Computed values

AuGaSeTe [P4/mmm] by r2SCAN meta-GGA -> min. optical phonon freq. at Γ (imag. as negative) -75.04 cm^-1
Sr2CoTeO6 [I4/m] by DFT (PBEsol) -> density of states within about 0.2 eV of the Fermi energy 0.581 states/eV per atom, spin polarisation of the electronic states near the Fermi level -99.81 %, largest on-site spin moment 2.411 μ_B [experiment: Sr2CoTeO6 (P21/c): ordered moment = 2.15 μB (for Co, 2.9 K, neutron powder diffraction)]
TiPtSi2 [Pmmm] by DFT-LDA (remark: doubtful: it includes the strain energy of another functional's geometry) -> formation energy from the elements -0.64 eV per atom
HfZr2N3 [P-6m2] by PET-OMAD-S (machine-learned potential) -> GH 147.6 GPa, isotropic Young's modulus in the Voigt–Reuss–Hill (VRH) scheme 365.3 GPa, elastic stiffness c11 437.2 GPa, elastic stiffness c12 147.3 GPa, elastic stiffness c13 116.1 GPa, elastic stiffness c33 454.7 GPa
ordered CdS0.25Se0.5Te0.25 [P3m1] by Stillinger-Weber (force field) -> elastic stiffness c44 27.06 GPa, Hill-averaged Poisson ratio 0.265, polycrystalline longitudinal elastic wave velocity vl 3.977 km/s, isotropic aggregate VS 2.250 km/s, θD from the mean sound velocity 244.2 K
ZnPbSSe [P3m1], at a pressure of 1.5 GPa by rSCAN -> theoretical minimum direct energy gap 1.591 eV
ordered In0.5Ga0.5N [P4/mmm] by GFN1-xTB (tight binding) -> V/N 12.6 Å³/atom
LaH2F [P6/mmm] by DFT (PBEsol) -> elastic stiffness c33 239.6 GPa, elastic stiffness c44 4.00 GPa
GeBiSbTe4 [R3m] by r2SCAN meta-GGA (remark: doubtful: it includes the strain energy of another functional's geometry) -> formation energy from the elements 0.04 eV per atom
Sc5AlN6 [P4/mmm] by r2SCAN meta-GGA -> V/N 11.0 Å³/atom
CdPbTe2 [P3m1] by DFT-LDA (remark: doubtful) -> hole effective mass (harmonic mean over directions) 0.414 m_0
Hg3SeTe2 [P3m1] by DFT (PBE) -> crystallographic density Dx 7.460 g/cm³, average distance from each atom to its closest neighbor 2.793 Å, unit-cell parameter a 4.616 Å, c 11.29 Å, mean Hg-site bond distance (CN = 4) 2.827 Å
hexagonal LiO, -0.75% isotropic strain within the (0001) plane by DFT-LDA (remark: doubtful) -> hole effective mass (harmonic mean over directions) 2.712 m_0
CdSnSiGeO7 [P1], +1.2% uniaxial strain parallel to [010] by DFT (PBEsol) (remark: doubtful) -> hole effective mass (harmonic mean over directions) 2.322 m_0
ordered Hf0.5Zr0.5N [P4/nmm], -2% isotropic strain within the (001) plane by DFT (PBE) -> strain perpendicular to the (001) plane 0.812 %
Pd by DFT (PBEsol) -> elastic stiffness c44 77.13 GPa [experiment: C44 = 71.7 GPa (single crystal, 300 K, adiabatic)]